First-principles data

compound & symmetry & theory & remark & result & experiment \\
\hline
CoO3Ti & R-3 & PET-OMat, harmonic, on a structure that the potential relaxed and DFT didn't & without LO-TO splitting & highest Γ-point phonon frequency 668 cm^-1 & highest zone-centre phonon = 693 cm⁻¹ (ilmenite, single crystal, 300 K, polarized Raman scattering) \\
I2Mo & Cmce & PBE+U & it relaxed far from the starting structure & calculated bandgap energy 0.88 eV & - \\